Simulation summary

With r2SCAN+D3(BJ), we obtain for Mo4ReS8Se2 (space group Cm, no. 8) an a-axis lattice constant of 5.545 angstrom, a lattice constant b of 16.01 angstrom, a c-axis lattice parameter of 6.472 angstrom, a mass density of 5.942 g cm⁻³, a mean nearest-neighbour (NN) spacing of 2.404 angstrom and a lattice parameter β (conventional cell) of 106.8 degrees.
With r2SCAN, we obtain for Nb substituting for Ti in TiOsRuSi (space group F-43m) (12.5% Nb) an a-axis lattice constant of 6.002 angstrom, an avg. dopant–NN distance (8 neighbors) of 2.616 angstrom and a lattice volume change on a per-atom basis of 0.641 %.
With r2SCAN, we obtain for a Sr substitutional on La (SrLa) in La2CuAl6Si4 (space group R-3m, no. 166) (1 of 8 replaced) an a-axis lattice constant of 4.167 angstrom, a c-axis lattice parameter of 52.85 angstrom, an avg. dopant–NN distance (6 neighbors) of 3.116 angstrom and a lattice volume change on a per-atom basis of 0.299 %.
With r2SCAN+D3(BJ), we obtain for a Sb substitutional on Te (SbTe) (next to 3 In) in In5Ga3Te2Se6 (space group P3m1, no. 156) (1 of 6 replaced) an a-axis lattice constant of 3.975 angstrom, a c-axis lattice parameter of 33.86 angstrom, an avg. dopant–NN distance (3 neighbors) of 2.803 angstrom and a lattice volume change on a per-atom basis of -0.381 %.
With r2SCAN, we obtain for W4Mo5 (space group I4/mmm, no. 139) an a-axis lattice constant of 9.476 angstrom and a c-axis lattice parameter of 3.157 angstrom.
Calculations on a Bi substitutional on Sb (BiSb) (site 2 of 4) in Ga5Al2P3Sb4 (space group Cm, no. 8) (1 of 12 replaced) with r2SCAN yield an a-axis lattice constant of 7.183 angstrom, a lattice constant b of 4.147 angstrom, a c-axis lattice parameter of 23.86 angstrom, an avg. dopant–NN distance (4 neighbors) of 2.663 angstrom and a lattice volume change on a per-atom basis of 0.446 %.
With PBEsol, we obtain for ordered Ta1.5Nb2.5N3 (space group Amm2, no. 38) (remark: doubtful: the k-mesh, or the interpolation on it, may be too coarse) an a-axis lattice constant of 6.169 angstrom, a lattice constant b of 6.143 angstrom and a c-axis lattice parameter of 8.601 angstrom.
With r2SCAN, we obtain for Ga substituting for Cd in Mg2Cd2Se3Te (space group C2) (1 in 8) an a-axis lattice constant of 13.72 angstrom, a lattice constant b of 6.151 angstrom, a c-axis lattice parameter of 6.153 angstrom, an avg. dopant–NN distance (4 neighbors) of 2.658 angstrom and a lattice volume change on a per-atom basis of -0.119 %.
With HSE06, we obtain for SrScCuTe3 (space group Cmcm, no. 63) an a-axis lattice constant of 4.264 angstrom, a lattice constant b of 14.37 angstrom, a c-axis lattice parameter of 10.94 angstrom, a mass density of 5.739 g cm⁻³, a mean nearest-neighbour (NN) spacing of 2.801 angstrom and an average nearest-neighbor distance around Cu (CN = 4) of 2.628 angstrom.
Calculations on In2GaP2As (space group I-4m2, no. 119) with r2SCAN yield an a-axis lattice constant of 4.106 angstrom and a c-axis lattice parameter of 17.56 angstrom.
With r2SCAN+D3(BJ), we obtain for Nb2SiSSe (space group P3m1, no. 156) an a-axis lattice constant of 3.541 angstrom, a c-axis lattice parameter of 8.981 angstrom, a mass density of 5.531 g cm⁻³, a mean nearest-neighbour (NN) spacing of 2.530 angstrom and an average nearest-neighbor distance around Se (CN = 3) of 2.638 angstrom.
With r2SCAN, we obtain for HfGe2 (space group Cmcm) an a-axis lattice constant of 3.787 angstrom, a lattice constant b of 15.05 angstrom, a c-axis lattice parameter of 3.746 angstrom, a mass density of 10.07 g cm⁻³, a mean nearest-neighbour (NN) spacing of 2.668 angstrom and a separation of the closest pair of atoms of 2.583 angstrom. Measurements on it find a = 3.793 Å (polycrystal, powder X-ray diffraction, on the paper's own axes).
Calculations on a Sb substitutional on Bi (SbBi) in Ba3BiO (space group R-3m, no. 166) (1 of 7 replaced) with r2SCAN yield an a-axis lattice constant of 7.692 angstrom, a c-axis lattice parameter of 9.427 angstrom, an avg. dopant–NN distance (12 neighbors) of 3.827 angstrom and a lattice volume change on a per-atom basis of -0.329 %.
Calculations on a Ta substitutional on Hf (TaHf) in a sheet of HfSn2Se6 (1 of 4 replaced) with r2SCAN yield an a-axis lattice constant of 6.636 angstrom, an out-of-plane distance between the outermost atoms of 3.312 angstrom, an avg. dopant–NN distance (6 neighbors) of 2.617 angstrom and an areal strain based on area per atom of 0.054 %.
With r2SCAN, we obtain for Ta2Au (space group Fmmm, no. 69) an a-axis lattice constant of 3.660 angstrom, a lattice constant b of 4.292 angstrom and a c-axis lattice parameter of 13.41 angstrom.
With r2SCAN, we obtain for Zr substituting for Sc (site 2 of 2) in Sc2CdSnO6 (space group R3) (1 in 8) an a-axis lattice constant of 5.449 angstrom, a c-axis lattice parameter of 14.55 angstrom, an avg. dopant–NN distance (6 neighbors) of 2.123 angstrom and a lattice volume change on a per-atom basis of 1.388 %.
With r2SCAN, we obtain for Fe3Co2Pt3Ni4 (space group Pmm2) an a-axis lattice constant of 3.647 angstrom, a lattice constant b of 3.715 angstrom and a c-axis lattice parameter of 10.87 angstrom.
With r2SCAN, we obtain for a Ta substitutional on Ti (TaTi) (14-fold site) in Ti6Ga2C (space group P-62m, no. 189) (1 of 18 replaced) an a-axis lattice constant of 6.938 angstrom, a c-axis lattice parameter of 3.192 angstrom, an avg. dopant–NN distance (2 neighbors) of 2.287 angstrom and a lattice volume change on a per-atom basis of 0.338 %.
Calculations on Sr2IrRh4Sb3 (space group P-4m2, no. 115) with r2SCAN yield an a-axis lattice constant of 4.451 angstrom and a c-axis lattice parameter of 10.67 angstrom.
With PBEsol, we obtain for BaSn2Te3 (space group P-3m1, no. 164) an a-axis lattice constant of 4.588 angstrom, a c-axis lattice parameter of 11.43 angstrom, a mass density of 6.040 g cm⁻³, a mean nearest-neighbour (NN) spacing of 3.227 angstrom and a separation of the closest pair of atoms of 3.185 angstrom.
With r2SCAN, we obtain for GeSiO4 (space group Pmmm) an a-axis lattice constant of 2.770 angstrom, a lattice constant b of 6.079 angstrom and a c-axis lattice parameter of 6.096 angstrom.
With r2SCAN, we obtain for Hf2Pd9Sn (space group P4/mmm) an a-axis lattice constant of 3.986 angstrom and a c-axis lattice parameter of 11.97 angstrom.
With r2SCAN, we obtain for As substituting for V in YVO4 (space group I41/amd) (1 in 8) an a-axis lattice constant of 7.121 angstrom, a c-axis lattice parameter of 6.287 angstrom, an avg. dopant–NN distance (4 neighbors) of 1.687 angstrom and a lattice volume change on a per-atom basis of -0.181 %.
With r2SCAN, we obtain for As substituting for Sn in Y2ZnSn (space group P-1) (1 in 8) an a-axis lattice constant of 4.193 angstrom, a lattice constant b of 5.968 angstrom, a c-axis lattice parameter of 8.578 angstrom, an avg. dopant–NN distance (2 neighbors) of 2.706 angstrom and a lattice volume change on a per-atom basis of -1.471 %.
Calculations on In3Ga2AlAs6 (space group P2, no. 3) with r2SCAN yield an a-axis lattice constant of 5.878 angstrom, a lattice constant b of 5.920 angstrom and a c-axis lattice parameter of 9.274 angstrom.
With r2SCAN, we obtain for LiYPo2 (space group R-3m, no. 166) an a-axis lattice constant of 4.450 angstrom and a c-axis lattice parameter of 21.82 angstrom.
Calculations on a Sn substitutional on As (SnAs) (site 4 of 4) in In2GaPAs2 (space group Pm, no. 6) (1 of 8 replaced) with r2SCAN yield an a-axis lattice constant of 7.222 angstrom, a lattice constant b of 4.168 angstrom, a c-axis lattice parameter of 10.42 angstrom, an avg. dopant–NN distance (4 neighbors) of 2.736 angstrom and a lattice volume change on a per-atom basis of 1.927 %.
With r2SCAN, we obtain for a Mg substitutional on Li (MgLi) in Na2Li2RuO4 (space group C2/m, no. 12) (1 of 6 replaced) (remark: not the ground state) an a-axis lattice constant of 10.65 angstrom, a lattice constant b of 3.186 angstrom, a c-axis lattice parameter of 7.614 angstrom, an avg. dopant–NN distance (4 neighbors) of 1.926 angstrom and a lattice volume change on a per-atom basis of 2.264 %.
With r2SCAN, we obtain for a Mo substitutional on Ti (MoTi) in D022 TiAl3 (1 of 9 replaced) an a-axis lattice constant of 3.815 angstrom, a c-axis lattice parameter of 8.534 angstrom, an avg. dopant–NN distance (12 neighbors) of 2.805 angstrom and a lattice volume change on a per-atom basis of -0.764 %.
Calculations on an In substitutional on Ge (InGe) (site 1 of 3) in ordered Sn0.1875Ge0.1875Si0.625 (space group Cm, no. 8) (1 of 6 replaced) with r2SCAN yield an a-axis lattice constant of 15.10 angstrom, a lattice constant b of 3.975 angstrom, a c-axis lattice parameter of 14.00 angstrom, an avg. dopant–NN distance (4 neighbors) of 2.638 angstrom and a lattice volume change on a per-atom basis of 1.253 %.
Calculations on a Cl substitutional on I (ClI) in ThPbI6 (space group P-31c, no. 163) (1 of 24 replaced) with r2SCAN yield an a-axis lattice constant of 7.725 angstrom, a c-axis lattice parameter of 14.22 angstrom, an avg. dopant–NN distance (2 neighbors) of 2.881 angstrom and a lattice volume change on a per-atom basis of -0.954 %.
Calculations on a Sn substitutional on In (SnIn) (next to 2 P and 2 Sb) in In2Ga3P2Sb3 (space group Cm, no. 8) (1 of 6 replaced) with r2SCAN yield an a-axis lattice constant of 14.10 angstrom, a lattice constant b of 4.326 angstrom, a c-axis lattice parameter of 10.35 angstrom, an avg. dopant–NN distance (4 neighbors) of 2.725 angstrom and a lattice volume change on a per-atom basis of 0.969 %.